{"compound": "CuAsF4", "space_group": "Cmmm, no. 65", "system": "at 12 GPa", "method": "RPBE", "net spin moment [μB/atom]": 0.0}
{"compound": "RuCoNa2O4", "space_group": "C2/m, no. 12", "system": "+2.4% biaxial strain in the (100) plane", "method": "r2SCAN", "net spin moment [μB/atom]": 0.6}
{"compound": "Ti2Cl3Br3", "system": "free-standing 2D crystal", "method": "r2SCAN", "net spin moment [μB/atom]": 0.2}
{"compound": "RuSrO3", "space_group": "Imma, no. 74", "system": "+1.5% biaxial strain in the (001) plane", "method": "LDA", "net spin moment [μB/atom]": 0.3, "observed": "RuSrO3 (Pnma): net moment = 0.324 μB/atom (roughly, extrapolated to 0 K, by SQUID magnetometry, on a single crystal)"}
{"compound": "GaCoCr2", "space_group": "Fm-3m, no. 225", "system": "at 4.5 GPa", "method": "PBE", "net spin moment [μB/atom]": 1.5}
{"compound": "Ni2Co3Fe5", "space_group": "Cmmm, no. 65", "method": "PW91", "net spin moment [μB/atom]": 1.8}
{"compound": "MnGeS2", "space_group": "C2/m", "system": "-1.5% biaxial strain in the (001) plane", "method": "HSE06", "net spin moment [μB/atom]": 0.0}
{"compound": "NaFeO2", "space_group": "C2/m", "method": "SCAN", "net spin moment [μB/atom]": 0.0, "observed": "NaFeO2 (R-3m): saturation moment per atom = 1.25 μB (in a saturating field, pulsed-field magnetization to 25 T)"}
{"compound": "RuTiSr2O6", "space_group": "P4/mmm, no. 123", "system": "at 6 GPa", "method": "HSE06", "remark": "doubtful", "net spin moment [μB/atom]": 0.2}
{"compound": "NiFeMn", "space_group": "Fmm2, no. 42", "method": "PBEsol", "net spin moment [μB/atom]": 0.0}
{"compound": "AlFeLa2O6", "space_group": "R-3, no. 148", "system": "+0.8% biaxial strain in the (0001) plane", "method": "PBE", "net spin moment [μB/atom]": 0.5}
{"compound": "CrRuBa3O7", "space_group": "I4mm, no. 107", "method": "r2SCAN", "net spin moment [μB/atom]": 0.0}
{"compound": "Fe2SrP4O14", "space_group": "P-1, no. 2", "system": "-1.5% biaxial strain in the (001) plane", "method": "PBEsol", "remark": "not the ground state", "net spin moment [μB/atom]": 0.5}
{"compound": "K2NaMnF6", "space_group": "I4/mmm", "system": "+1.2% biaxial strain in the (001) plane", "method": "PBE", "net spin moment [μB/atom]": 0.4}
{"compound": "tetrataenite (FeNi)", "system": "+1% biaxial strain in the (001) plane", "method": "PBE", "net spin moment [μB/atom]": 1.6, "observed": "unstrained FeNi (alloy, Fm-3m): saturation moment per atom = 1.64 μB (magnetic induction)"}
{"compound": "WCuPb2O6", "space_group": "I4/m, no. 87", "method": "PW91", "remark": "doubtful: the run may have ended in a false, metastable or unconverged electronic or spin state", "net spin moment [μB/atom]": 0.0}
{"compound": "NiV3P4O16", "space_group": "Pm, no. 6", "method": "r2SCAN", "net spin moment [μB/atom]": 0.0}
{"compound": "WNiO4", "space_group": "P2/c, no. 13", "system": "-3.6% uniaxial strain along [001], other dimensions held", "method": "PBEsol", "net spin moment [μB/atom]": 0.3}
{"compound": "Ru2PbSrO6", "space_group": "I-42m, no. 121", "method": "RPBE", "net spin moment [μB/atom]": 0.3}
{"compound": "VHf2O6", "space_group": "P-3m1, no. 164", "method": "PBEsol", "net spin moment [μB/atom]": 0.1}
{"compound": "Ni3Pt3Fe2", "space_group": "P4mm, no. 99", "method": "PBE", "net spin moment [μB/atom]": 1.1}
{"compound": "Ni6CoMn", "space_group": "P4/mmm, no. 123", "method": "PBE", "net spin moment [μB/atom]": 1.1}
{"compound": "CoNi2Cu", "space_group": "P-6m2", "system": "on the lattice of RuNi2Cu", "method": "PBE", "remark": "doubtful", "net spin moment [μB/atom]": 0.7}
{"compound": "Al6Cu3Mn2Re", "space_group": "C2/m, no. 12", "system": "+4.5% uniaxial strain along [001]", "method": "PBE", "net spin moment [μB/atom]": 0.5}
{"compound": "AlGaMn2", "space_group": "Pmmm, no. 47", "method": "r2SCAN", "net spin moment [μB/atom]": 1.3}
{"compound": "CrMnO4", "system": "free-standing 2D crystal", "method": "WC", "remark": "doubtful", "net spin moment [μB/atom]": 0.8}
{"compound": "Ni3PdFe3Mn", "space_group": "P4mm, no. 99", "system": "+0.5% uniaxial strain along [110]", "method": "PBE", "net spin moment [μB/atom]": 1.8}
{"compound": "CoFe", "space_group": "Cmmm", "method": "r2SCAN", "net spin moment [μB/atom]": 2.3, "observed": "CoFe (phase not stated): saturation moment per atom = 2.4 μB (293 K)"}
{"compound": "AlFe3Si", "space_group": "Pm-3m, no. 221", "method": "LAK", "net spin moment [μB/atom]": 1.3}
{"compound": "Ni3PtCo3Fe", "space_group": "P-4m2, no. 115", "method": "BLYP", "net spin moment [μB/atom]": 1.3}
{"compound": "RuZrSr2O6", "space_group": "P4/mmm, no. 123", "method": "LAK", "remark": "not the ground state; doubtful", "net spin moment [μB/atom]": 0.2}
{"compound": "BaEu2SiO5", "space_group": "I4/mcm", "method": "PBE+U", "net spin moment [μB/atom]": 1.6}